Computed values

Calculations on N6Si5 (P21/m, no. 11) with r2SCAN yield a shear modulus of 67.3 GPa and a Young's modulus of 168 GPa.

Measurements on Al2MnO4 (Fd-3m) find a shear modulus of 88.7 GPa (single crystal, Brillouin scattering). Calculations on Al2MnO4 spinel (Fd-3m, no. 227) with r²SCAN+U yield a shear modulus of 84 GPa and a Young's modulus of 222 GPa.

With r2SCAN, we obtain for STe8 (C2, no. 5) a shear modulus of 9 GPa and a Young's modulus of 23 GPa.

Calculations on Br8I6Zr7 (R3, no. 146) with r2SCAN yield a shear modulus of 13 GPa and a Young's modulus of 32 GPa.

Calculations on 2H-Te2V with r²SCAN+rVV10 yield a shear modulus of 20 GPa and a Young's modulus of 50 GPa.

Calculations on AsBi2GaTe6 (R3, no. 146) with r²SCAN+rVV10 yield a shear modulus of 14 GPa and a Young's modulus of 34 GPa.

Calculations on LuNdO6Sc2 (Ibca, no. 73) with r2SCAN yield a shear modulus of 69 GPa and a Young's modulus of 182 GPa.

As measured, Sb2Te3 (R-3m) has a shear modulus of 18 GPa (polycrystal, 300 K, resonant ultrasound) and a Young's modulus of 45 GPa (polycrystal, 300 K, resonant ultrasound). With r²SCAN+rVV10, we obtain for Sb2Te3 (P63mc, no. 186) a shear modulus of 18 GPa and a Young's modulus of 45 GPa.